Calculated properties

r²SCAN run on PtRuMn2 (space group No. 139) finished: atomic volume = 13.8 Å³ per atom
r2SCAN+U run on CrCs2I4Br (space group No. 107) finished: atomic volume = 46.7 Å³ per atom
r2SCAN+U run on Co2Ni2ZnO5 (space group No. 166) finished: atomic volume = 9.5 Å³ per atom
r2SCANh run on PtTl2S2 (space group No. 55) finished: atomic volume = 24.3 Å³ per atom
r2SCAN+U run on GaNi2OF5 (space group No. 109) finished: atomic volume = 10.9 Å³ per atom
GGA-PBE run on TeO3 (space group R-3) finished: atomic volume = 17.1 Å³ per atom [lab value: TeO3 (R-3c): volume 11.27 Å³/atom (diffraction)]
r2SCAN+U run on NiSrO2 (space group No. 63) finished: atomic volume = 13.8 Å³ per atom [lab value: volume 14.34 Å³/atom (diffraction)]
r²SCAN run on SnAgF8 (space group No. 12) finished: atomic volume = 13.7 Å³ per atom
r2SCAN+rVV10 run on thallium fluoride (space group No. 57) finished: atomic volume = 20.5 Å³ per atom [lab value: volume 21.68 Å³/atom (diffraction)]
r²SCAN run on Co4ThB (space group No. 191) finished: atomic volume = 12.6 Å³ per atom
r²SCAN run on alpha-palladium(II) chloride finished: atomic volume = 24.5 Å³ per atom [lab value: volume 23.33 Å³/atom (diffraction)]
r2SCAN+rVV10 run on CrScN2 (space group No. 227) finished: atomic volume = 9.9 Å³ per atom